paralaurionite (Pb(OH)Cl): theory against experiment

Volume
- calculated, rev-vdW-DF2: 17.68 Å³/atom
- calculated, r2SCAN+rVV10: 17.26 Å³/atom
- calculated, vdW-DF-cx: 17.27 Å³/atom
- experiment: 17.49 Å³/atom (diffraction)

Density
- calculated, r2SCAN+rVV10: 6.25 g/cm³
- calculated, rev-vdW-DF2: 6.1 g/cm³
- calculated, vdW-DF-cx: 6.24 g/cm³
- experiment: 6.2 g/cm³ (paralaurionite)